DFT results

We ran r²SCAN on Y6ScInN8 (space group P2/m) and found that its cell parameter a is 5.928 Å, its lattice constant b is 3.416 Å, its lattice constant c is 11.24 Å and its conventional-cell β is 99.86 deg.
When Pt substituting for Ag in BaPdAg (space group P-6m2) (1 in 12) is calculated with r²SCAN, the near-Fermi-level density of states (DOS, window half-width ≈ 0.4 eV) is 0.345 states/eV per atom.
We ran r²SCAN on a (10-11) film of Mg8Ag6Sn (about 13 Å thick (on the ordered crystal's own axes), with Li for the outermost Ag) and found that its near-Fermi-level density of states (DOS, window half-width ≈ 0.2 eV) is 0.377 states/eV per atom.
We ran r²SCAN on Tl5BiTe4 (space group C2/m) and found that its V/N is 36.8 Å^3/atom.
When Cr substituting for Mo (site 1 of 2) in Mo2V2S7Se (space group P3m1) (1 in 6) is calculated with MACE-MPA-0 (machine-learned potential) (remark: doubtful: it includes the strain energy of another functional's geometry), the substitution energy E_sub is 1.17 eV.
When the (100) surface of WPd2 (space group Immm) (4.1 Å film) is calculated with r2SCAN+SOC (remark: doubtful), the near-Fermi-level density of states (DOS, window half-width ≈ 0.2 eV) is 1.090 states/eV per atom.
When titanium-site scandium (Sc(Ti)) in titanium cobalt germanide Ti4Co7Ge6 (space group #229) (1 in 8) is calculated with PBEsol, the substitution energy E_sub is -0.56 eV.
When SnMgGeO3 (space group #8) is calculated with LDA, the orientationally averaged effective hole mass (harmonic average) is 1.345 mₑ.
We ran r²SCAN on a neutral Ga-on-P antisite (site 1 of 6) in Ga2AlP3 (space group P3m1) (36-atom cell) (remark: doubtful) and found that its calculated largest gap near E_F is 0.757 eV.
We ran r²SCAN on the (110) surface of Nb5Mo4Co (space group P4/mmm) (6.8 Å film) and found that its specific surface energy is 2.60 J m-2.
When the hafnium tantalum titanium oxide Hf2TaTiO8 (space group #21) is calculated with PBEsol, the magnetic moment is 0.05 μB/atom.
When Ge14SbSe20 (space group #148) is calculated with HISS, the near-Fermi-level density of states (DOS, window half-width ≈ 0.4 eV) is 0.357 states/eV per atom.
When ordered Hf0.5Zr0.5S2 (space group #15) is calculated with r2SCAN+D3(BJ)+SOC, the calculated energy band gap is 1.35 eV.
Experiment gives CdSe (P63mc) a volume of 28.05 Å³/atom (diffraction). When wurtzite CdSe (space group P63mc) is calculated with HSE06, the V/N is 29.0 Å^3/atom.
When a neutral cobalt-on-aluminum antisite (Co(Al)) (9-fold site) in Co-Al compound CoAl5 (space group #140) (24-atom cell) is calculated with PBEsol, the near-Fermi-level density of states (DOS, window half-width ≈ 0.4 eV) is 0.427 states/eV per atom.
We ran MS0 on AuAsTe (space group #12) and found that its near-Fermi-level density of states (DOS, window half-width ≈ 0.2 eV) is 0.290 states/eV per atom.
When a neutral Ag-on-Te antisite in Rb2Ag2SeTe (space group P-6m2) (24-atom cell) is calculated with r2SCAN0, the calculated occupied-unoccupied gap is 0.000 eV, the total spin moment per cell is 1 μB and the maximum spin magnetic moment on a single atom is 0.061 μB.
When the (100) surface plane of strontium scandium arsenide SrScAs (space group #129) (6.4 Å film) is calculated with r²SCAN, the near-Fermi-level density of states (DOS, window half-width ≈ 0.2 eV) is 0.693 states/eV per atom.
When a (11-20)-oriented Sc2AsTe surface (space group #166) (13.8 Å film) is calculated with HSE06, the calculated energy band gap is 0.00 eV.
When the (10-10) surface plane of Sc-Ti-Ni compound ScTiNi (space group #189) (9.1 Å film) is calculated with PBEsol, the mean NN distance is 2.418 Å, the film thickness (nucleus to nucleus) is 7.813 Å and the minimum nearest-neighbour distance is 2.236 Å.
When the yttrium indium selenide YInSe3 (space group #161) is calculated with PBEsol, the frequency of the lowest Γ-point optical mode (negative values denote imaginary frequencies) is 52.42 1/cm.
When the titanium platinum germanide Ti6PtGe2 (space group #189) is calculated with r2SCAN+rVV10, the near-Fermi-level density of states (DOS, window half-width ≈ 0.4 eV) is 0.924 states/eV per atom.
We ran rVV10 on Ta2WSnS8 (space group P1) and found that its near-Fermi-level density of states (DOS, window half-width ≈ 0.4 eV) is 0.381 states/eV per atom.
When ordered ZrSe0.25S0.75 (space group #107) is calculated with PBEsol, the near-Fermi-level density of states (DOS, window half-width ≈ 0.4 eV) is 0.609 states/eV per atom.